DFT results

Within DFT (PBE), intermetallic MnCo in No. 166 (uniaxial strain ε = +1% along [11-20]) (remark: doubtful) is found to have a total magnetic moment per atom of 0.4 μB per atom.

hcp nickel in No. 194 was studied in DFT (PBEsol), where its total magnetic moment per atom equals 0.6 μB per atom. Experiment gives Ni (Fm-3m) a saturation moment per atom of 0.606 μB (at absolute zero).

Within DFT (PBE), FeNiSi2O6 in No. 148 (biaxially strained by +1% in the (0001) plane) is found to have a total magnetic moment per atom of 0.6 μB per atom.

the vanadium niobium tantalum oxide VNb2TaO8 in No. 35 (biaxially strained by -1.5% in the (001) plane) was studied in HSE06 hybrid DFT, where its total magnetic moment per atom equals 0.3 μB per atom.

MnGeS2 in No. 47 was studied in WC, where its total magnetic moment per atom equals 0.0 μB per atom.

Within DFT (PBEsol), iron monoxide (FeO) in No. 225 (biaxially strained by +1% in the (001) plane) is found to have a total magnetic moment per atom of 2.0 μB per atom.

Within optB88-vdW, intermetallic NiFe in No. 187 (+1.5% shear deformation between [1-100] and [0001]) is found to have a total magnetic moment per atom of 1.6 μB per atom. In experiments on unstrained Fe0.5Ni0.5 (alloy, Fm-3m), the saturation moment per atom is 1.65 μB (magnetisation).

intermetallic Mo3Co in No. 123 was studied in DFT (PBEsol), where its total magnetic moment per atom equals 0.4 μB per atom.

Ni2VTeO6 in No. 146 was studied in r2SCAN meta-GGA, where its total magnetic moment per atom equals 0.1 μB per atom.

Within DFT (PBE), intermetallic RhCoPt2 in No. 12 (uniaxial strain ε = -2% along [001]) is found to have a total magnetic moment per atom of 0.8 μB per atom.

Within WC, the chromium hafnium titanium nitride Cr2HfTiN4 in No. 10 is found to have a total magnetic moment per atom of 0.5 μB per atom.

Within WC, intermetallic PdPtNi2 in No. 99 is found to have a total magnetic moment per atom of 0.5 μB per atom.

K2CoTe2O6 in No. 12 was studied in r2SCAN meta-GGA, where its total magnetic moment per atom equals 0.0 μB per atom.

Ba2VRuO6 in P4/mmm was studied in DFT (PBEsol) (remark: doubtful), where its total magnetic moment per atom equals 0.1 μB per atom.

γ′-Fe3NiN (external pressure of 4.5 GPa) was studied in DFT (PBEsol), where its total magnetic moment per atom equals 1.3 μB per atom. Experiment gives Fe3NiN (Pm-3m) at ambient pressure a saturation moment per atom of 1.43 μB (powder).

LiNiP2O7 in C2 (+0.8% biaxial strain in the (100) plane) was studied in r2SCAN meta-GGA, where its total magnetic moment per atom equals 0.1 μB per atom.